At the r²SCAN level, Ba1 F11 Li1 V2 (#87) shows a maximum site-projected spin moment of 1.010 μB.
According to GGA-PBEsol, Bi1 Mn2 Sb1 Yb1 (#156) (+0.8% uniaxial strain along [0001]) (remark: 4f moments left out) has a maximum site-projected spin moment of 3.726 μB, a strain energy E_s of 0.234 meV per atom and a uniaxial normal stress (compression negative) of 0.374 GPa. When unstrained Bi1 Mn2 Sb1 Yb1 (alloy, P-3m1) is measured, the ordered moment is 3.5 μB (for Mn, 2 K, neutron diffraction).